First-principles data

[optB86b-vdW] WMoS2Se2 [P-6m2], +3.6% equibiaxial strain in (0001): average volume per atom = 20.2 Å³ per atom
[rVV10] PbRu2ZrO6 [P4/mmm]: theoretical bandgap energy = 0.00 eV
[PET-MAD-S 1.6 (machine-learned potential)] ordered Si0.5Ge0.5 [Imm2], +1.6% uniaxial deformation along [100]: strain energy E_s = 2.067 meV per atom, longitudinal stress in uniaxial tension (+) or compression (−) = 1.912 GPa
[PBEsol] Ge2SiN4 [P21/m], +1% uniaxial strain along [100]: distance from silicon to the furthest atom in its first coordination sphere = 1.771 angstrom, mean lateral strain ε_lat = -0.298 %
[r2SCAN] Ba2H3NO6 [P-62m]: average volume per atom = 13.2 Å³ per atom; vs experimental value: volume 13.09 Å³/atom (150 K, diffraction)
[PBE] LuCoGa5 [P4/mmm]: average volume per atom = 17.0 Å³ per atom
[r2SCAN] ordered AlSe0.75S0.25 [P3m1]: effective mass of electrons = 0.79 m₀
[optB88-vdW] glaserite K3NaS2O8, (10-10) in-plane biaxial strain of +2.4%, no out-of-plane cell relaxation (remark: doubtful): hole conductivity effective mass (directional harmonic mean) = 4.610 m₀
[GLLB-SC] PbZnSSe [R3m], in the unit cell of CdZnSSe: theoretical bandgap energy = 0.83 eV
[r2SCAN] ordered Ge0.3125Si0.6875 [Pm], (001) in-plane biaxial strain of +1%, no out-of-plane cell relaxation: effective mass of electrons = 0.27 m₀
[LDA] PbCd5SeTe5 [P3m1] (remark: doubtful: it includes the strain energy of another functional's geometry): enthalpy of formation = -0.27 eV atom⁻¹
[HSE06] C (carbon), ultrathin sheet, uniaxial strain of +1% in the sheet plane, transverse to the shortest primitive vector (remark: doubtful): vacuum work function = 4.31 eV
[r2SCAN] cubic strontium chloride: average volume per atom = 28.5 Å³ per atom; vs experimental value: volume 28.23 Å³/atom (diffraction)
[r2SCAN] NbMoC2 [P4/mmm]: enthalpy of formation = -0.30 eV atom⁻¹
[PET-OMAD-S (machine-learned potential)] ordered Na0.75Li0.25Cl [P-43m]: enthalpy of formation = -1.76 eV atom⁻¹
[rigid-ion Morse (force field)] Mg5ZnO6 [P2/m], shear strain of +0.75% between the [001] and [100] directions: strain energy E_s = 0.165 meV per atom, shear component of the stress tensor = 0.743 GPa
[r2SCAN+rVV10] TiNbCo4 [Pmma] (remark: doubtful: it includes the strain energy of another functional's geometry): enthalpy of formation = -0.12 eV atom⁻¹
[PBEsol] ScBi2FeO6 [R3], -0.5% equibiaxial strain in (0001): lattice constant a = 5.615 angstrom, lattice constant c = 14.13 angstrom, density ρ = 7.935 g/cm3, average nearest-neighbor distance = 2.057 angstrom, shortest O–neighbor distance in the first coordination shell = 1.951 angstrom, distance from oxygen to the furthest atom in its first coordination sphere = 2.470 angstrom
[PBEsol] Zr6CoAlSb [P-62c]: average volume per atom = 20.1 Å³ per atom
[GLLB-SC] ordered Mg0.5Zn0.5O [R-3m]: hole conductivity effective mass (directional harmonic mean) = 1.403 m₀
[PBE] PbSnSeTe [P4/mmm], under uniaxial strain of +2% in the [110] direction, other dimensions fixed: strain energy E_s = 4.161 meV per atom, longitudinal stress in uniaxial tension (+) or compression (−) = 1.981 GPa
[PBEsol] TiNi15Al4 [P4/mmm], -0.75% equibiaxial strain in (110): (110) out-of-plane strain = 0.559 %
[PBEsol] Ti4AlN3 [P6_3/mmc], +2% equibiaxial strain in (0001) (remark: without LO-TO splitting): top zone-centre optical mode = 603 cm⁻¹; vs experimental value: unstrained Ti4AlN3 (P63/mmc): highest zone-centre phonon 596 cm⁻¹ (highest Raman-active mode, E1g, Raman spectroscopy)
[HSE06@PBE] HfGeTe4 [Cmc2_1], -0.75% equibiaxial strain in (010): theoretical minimum direct energy gap = 0.613 eV
[PBE+D3(BJ)] 2H-tungsten diselenide [P6_3/mmc], at 6 GPa (remark: without LO-TO splitting): top zone-centre optical mode = 317 cm⁻¹; vs experimental value: WSe2 (P63/mmc) at ambient pressure: highest zone-centre phonon 310 cm⁻¹ (resonant Raman scattering)
[MACE-MPA-0 (machine-learned potential)] trigonal tellurium [P3_121] (remark: doubtful: it relaxed to a cell whose proportions differ from the given one's by over 8%): elastic stiffness constant C44 = 17.66 GPa, polycrystalline Poisson's ratio ν (Hill average) = 0.389, polycrystalline P-wave velocity = 2.914 km s⁻¹, S-wave velocity of the polycrystalline material = 1.242 km s⁻¹, Debye temperature from elastic wave velocities = 130.8 K; vs experimental value: C44 31 GPa, Poisson's ratio 0.33 (hexagonal), longitudinal speed of sound 2610 m/s (hexagonal, 293 K), transverse speed of sound 1.41 km/s (polycrystal, 98% dense, ultrasonic pulse-echo), Debye temperature 153 K (low-temperature value)
[WC] AuCuCl2 [P3m1]: average volume per atom = 20.5 Å³ per atom
[PET-OMat-S (machine-learned potential)] Mn2PtPd [Pmmm] (remark: doubtful: it relaxed to a cell whose proportions differ from the given one's by over 8%): average volume per atom = 15.1 Å³ per atom
[PBEsol] CdAs2O6 (cadmium metaarsenate) [P-31m], +2% equibiaxial strain in (0001) (remark: without LO-TO splitting): top zone-centre optical mode = 707 cm⁻¹
[PBE] Sr2ZrSnO6 [I4/m] (remark: doubtful): hole conductivity effective mass (directional harmonic mean) = 2.380 m₀
[PET-OMat-S (machine-learned potential)] MnCu3 [P4/mmm] (remark: not the ground state): bulk modulus B = 114 GPa
[PBEsol] Mn2NiCu [R3m]: DOS near E_F (about ±0.2 eV) = 1.231 states/eV per atom, mean magnitude of the group velocity on the Fermi surface = 2.430 10⁵ m/s